At the HSE06+D3(BJ) level, Bi2Eu3S4F4 (I4/mmm) shows a calculated band gap of 0.00 eV. According to HSE06 hybrid DFT, SmCo2Si2 (I4/mmm) has a density of states within about 0.2 eV of the Fermi level of 0.550 states/eV per atom, a spin polarisation near the Fermi level of 49.61 % and a largest spin moment on one atom of 5.612 μB. At the HISS level, a (100) thin film of MoZrHf (thickness ≈ 8 Å) shows a calculated band gap of 0.00 eV. According to MACE-MPA-0 (machine-learned potential), Sn3GeSe4 (P2/c) (remark: without LO-TO splitting) has a top optical phonon of 145 cm-1. At the r2SCAN meta-GGA level, the (010) surface of Pd4BiAs3 (Imm2) (6.0 Å film) shows a surface energy of 1.09 J/m2. According to HSE06 hybrid DFT, CuAgCs2BrCl5 (Fmm2) (remark: doubtful: it includes the strain energy of another functional's geometry) has an energy of mixing from Cs2AgCuBr6 and Cs2AgCuCl6 in the I4/mmm structure of -3.889 meV/atom. At the r2SCAN meta-GGA level, a neutral vacancy on the Cd sublattice (V_Cd) (site 5 of 7) in Cd7Se6Te (R3m) (supercell of 42 atoms) shows a mean outward shift of the defect site's first shell of neighbours of -0.149 Å and a largest shift of a host atom of 0.242 Å. At the GGA-PBEsol level, Hf substituting for Pu (Hf_Pu) in Ru3PuC (Pm-3m) (x_Hf = 25%) (remark: doubtful) shows a lattice constant a of 4.091 Å and a change in volume per atom of -1.159 %. According to HSE06+D3(BJ), Te substituting for I (Te_I) (next to 1 Li and 2 Sc) in ScLiI4 (C2/m) (site fraction 1/24) has a calculated gap between filled and empty levels of 1.266 eV, a net spin moment of the cell of 1 μB and a largest spin moment on one atom of 0.524 μB. According to GGA-PBEsol, Ag substituting for Cu (Ag_Cu) in Al4Cu2Ir (Cmmm) (x_Ag = 25%) has a density of states within about 0.4 eV of the Fermi level of 0.232 states/eV per atom. At the GGA-PBEsol level, a neutral Pd-on-Mn antisite (Pd_Mn) in BiPd5Mn (P4/mmm) (supercell of 28 atoms) shows a mean outward shift of the defect site's first shell of neighbours of 0.013 Å and a largest shift of a host atom of 0.018 Å. At the r2SCAN meta-GGA level, GaMg2Ca3 (C2/m) shows a lattice constant a of 5.380 Å, a lattice constant b of 16.27 Å and a lattice constant c of 7.811 Å. At the HSE06 hybrid DFT level, NiTaGe (Pnma) shows a calculated band gap of 0.00 eV. According to HSE06 hybrid DFT, a neutral vacancy on the Ga sublattice (V_Ga) (5-fold site) in Ga3NiSr (I4mm) (relative to the pure elements, supercell of 25 atoms) (remark: doubtful: it includes the strain energy of another functional's geometry) has a defect formation energy of 1.30 eV. According to GGA-PBEsol, the (10-10) surface of Bi2ZnSr6 (P-62m) (15.3 Å thick) has a calculated band gap of 0.00 eV. According to HSE06 hybrid DFT, a neutral Ag vacancy (4-fold site) in Sr2Ag3Zn4Sn (P-4m2) (30-atom cell, from the pure elements) (remark: doubtful: it includes the strain energy of another functional's geometry) has a defect formation energy of 0.48 eV. According to DFT-LDA, Al substituting for In (Al_In) in CsCl-type InPd (site fraction 1/16) has a density of states within about 0.4 eV of the Fermi level of 0.355 states/eV per atom. At the r2SCAN+SOC level, a neutral vacancy on the Ta sublattice (v_Ta) (15-fold site) in V3Ta4 (P6/mmm) (28-atom supercell, V-rich conditions) (remark: doubtful: it includes the strain energy of another functional's geometry) shows a defect formation energy of 4.70 eV. According to r2SCAN+D4, GaInS3 (P6_1) (remark: doubtful: it includes the strain energy of another functional's geometry) has an energy of formation of -0.87 eV/atom. According to HSE06 hybrid DFT, SnPd8As2 (P-1) (remark: doubtful: it includes the strain energy of another functional's geometry) has an energy of formation of -0.60 eV/atom. At the HSE06 hybrid DFT level, a neutral Ag-on-Au antisite (Ag_Au) in Ag2Au (I4_1/amd) (24-atom supercell, Ag-rich conditions) (remark: doubtful: it includes the strain energy of another functional's geometry) shows a defect formation energy of -0.02 eV. According to WC, the (11-20) surface of Al2In3Sb5 (R3m) (6.8 Å thick) (remark: doubtful: it includes the strain energy of another functional's geometry) has a surface energy of 0.53 J/m2. At the r2SCAN+SOC level, the (111) surface of SnIn3 (Pm-3m) (8.1 Å thick) shows a calculated band gap of 0.00 eV. Measurements on bulk SnIn3 (I4/mmm) find a band gap of 0 eV (a metal, no gap). At the r2SCAN+D3(BJ) level, In6TeS2Se3 (Cm) shows a lattice constant a of 17.12 Å, a lattice constant b of 4.029 Å and a lattice constant c of 12.73 Å. At the r2SCAN meta-GGA level, Si substituting for As (Si_As) in SrAsH (P2_1/m) (site fraction 1/16) shows a net spin moment of the cell of 1 μB and a largest spin moment on one atom of 0.067 μB. At the r2SCAN meta-GGA level, Hf substituting for Sc (Hf_Sc) (site 2 of 2) in Sc3S4 (Cmmm) (site fraction 1/12) shows a lattice constant a of 7.384 Å, a lattice constant b of 10.23 Å, a lattice constant c of 3.681 Å, a mean distance from the doped site to its 6 nearest neighbours of 2.564 Å and a change in volume per atom of -0.762 %. According to BEEF-vdW, a neutral Sc interstitial in Sc6InS4 (P21/m) (44-atom cell, from the pure elements) (remark: doubtful: it includes the strain energy of another functional's geometry) has a defect formation energy of 3.57 eV. According to LDA (VWN), a 2D sheet of PuBr3 (Cmcm) (1L) (remark: doubtful) has a calculated band gap of 0.00 eV. At the OFR2 level, NaCl-type PuSb shows a net moment of 2.50 μB/atom. As measured, it has a net moment of 0.335 μB/atom (by magnetisation measurements). At the PET-OMat-S (machine-learned potential) level, Al substituting for Ge (Al_Ge) (site 6 of 6) in Ge11C (C2) (site fraction 1/22) shows a substitution energy of -0.41 eV. At the SevenNet-0 (machine-learned potential) level, AlGa3Pt2Sc2 (Cm) shows an energy of formation of -0.90 eV/atom. According to optB88-vdW, the (001) surface of Hf2N (Pnnm) (9.6 Å thick) has a calculated band gap of 0.00 eV.